Simulation summary

rubidium copper oxide (Rb3CuO2) [P21/c, #14]
functional: PBEsol
lattice parameter a: 6.676 Å
lattice constant b: 9.613 Å
c lattice constant: 9.345 Å
lattice angle β of the conventional cell: 111.9 degrees
experiment: a = 9.319, b = 9.658, c = 6.759 Å (X-ray diffraction, on the paper's own axes)